First-principles data

r2SCAN+D3(BJ) run on InGa4AlP6 (R3), +1% biaxial strain in the (0001) plane finished: static k value = 11.2
GGA-PBE run on wurtzite BN, external pressure of 4 GPa finished: static k value = 6.8; vs expt.: BN (cubic) at ambient pressure: static permittivity 7.1 (polycrystal, 298 K, hot-pressed compact of crystallites, infrared reflectivity oscillator analysis)
GGA-PBEsol run on LaAlO3 (Imma) finished: static k value = 26.3; vs expt.: LaAlO3 (phase not stated): static permittivity 25.1
GGA-PBEsol run on CsAu3Se2 (P-3m1), biaxial ε∥ = -2.25%, (10-10) plane finished: static k value = 9.6
GGA-PBE run on NaKCl2 (R-3m), in the unit cell of NaAgCl2 finished: static k value = 4.4
GGA-PBEsol run on TiSiO4 (F-43m) finished: static k value = 4.9; vs expt.: Ti0.5Si0.5O2 (alloy): static permittivity 23 (sol-gel film calcined at 600 C, 0.5 kHz to 13 MHz, approximate)
GGA-PBEsol run on rutile GeO2 (P4_2/mnm), +2.4% (001) biaxial strain, out-of-plane dimension fixed (remark: doubtful) finished: static k value = 16.9; vs expt.: unstrained GeO2 (P42/mnm): static permittivity 14.5 (single crystal, in the basal plane, infrared reflectance)
PBE+D3(BJ) run on Pd3P2S8 (P-3m1) finished: static k value = 8.1
GGA-PBE run on MgCdSe2 (R3m), +1% (10-10) biaxial strain, out-of-plane dimension fixed (remark: doubtful) finished: static k value = 9.4
GGA-PBEsol run on CaCl2-type CaBr2, +0.5% uniaxial deformation along [010] finished: static k value = 7.5
GGA-PBEsol run on Be2Cd2SeTe3 (C2) finished: static k value = 10.7
GGA-PBE run on 3C-SiC, sheared by +4.5% between the [001] and [110] axes finished: static k value = 10.4; vs expt.: unstrained SiC (3C, F-43m): static permittivity 10
GGA-PBEsol run on LiI (Fm-3m), biaxial ε∥ = -2%, (001) plane finished: static k value = 13.5; vs expt.: unstrained LiI (Fm-3m): static permittivity 16.85
GGA-PBEsol run on cubic SrSnO3 (Pm-3m) (remark: doubtful) finished: static k value = 77.1; vs expt.: SrSnO3 (Pnma): static permittivity 12 (ceramic)
PBE+D3(BJ) run on AlGaN2 (P4/mmm), +0.5% uniaxial deformation along [110] finished: static k value = 30.7
GGA-PBEsol run on Y2O3 (P6/mmm), initialized in the P321 phase finished: static k value = 11.1; vs expt.: Y2O3 (Ia-3): static permittivity 15 (approximate value)
GGA-PBE run on dolomite-type SrB2SnO6, biaxial ε∥ = +1%, (0001) plane finished: static k value = 9.8
GGA-PBEsol run on GaAlPAs (Pmm2), biaxial ε∥ = +0.5%, (001) plane finished: static k value = 12.7
GGA-PBEsol run on vacancy-ordered double perovskite Cs2PtCl6, +1% strain along [111], no Poisson relaxation finished: static k value = 5.6
GGA-PBEsol run on Mg2CdZnO4 (Pm), biaxial ε∥ = -2%, (001) plane (remark: doubtful) finished: static k value = 8.0
GGA-PBE run on ScInN2 (R-3m) finished: static k value = 48.6
GGA-PBEsol run on BaAl2B2O7 (R32), biaxial ε∥ = +3%, (0001) plane finished: static k value = 7.0
PBE+D3(BJ) run on W3MoS8 (P-6m2), biaxial ε∥ = -1.5%, (0001) plane finished: static k value = 11.9
LDA run on fluorite-type BaCl2 finished: static k value = 6.9; vs expt.: BaCl2 (Pnma): static permittivity 11.4 (298 K, at 60 MHz)
GGA-PBE run on zircon-type YAsO4 (I41/amd), +1.6% uniaxial strain along [100] finished: static k value = 10.5
GGA-PBEsol run on Ge3TiO8 (P2/m), in the unit cell of Ge3SiO8 finished: static k value = 23.1
GGA-PBE run on ferroelectric LiTaO3, +2.4% (0001) biaxial strain, out-of-plane dimension fixed finished: static k value = 51.7; vs expt.: unstrained LiTaO3 (R3c): static permittivity 41
PBE+D3(BJ) run on In2O2ClBr (Pmm2) finished: static k value = 8.0
GGA-PBEsol run on Föppl-structure LiO, +1.5% (0001) biaxial strain, out-of-plane dimension fixed finished: static k value = 9.8
GGA-PBEsol run on ScAlN2 (C2/m), biaxial ε∥ = +2%, (001) plane finished: static k value = 53.5
GGA-PBEsol run on GeSi3O8 (Cmmm), biaxial ε∥ = -0.5%, (001) plane finished: static k value = 11.2
GGA-PBEsol run on ZrSiO4 (P2) finished: static k value = 6.7; vs expt.: ZrSiO4 (phase not stated): static permittivity 12.5 (approximate value)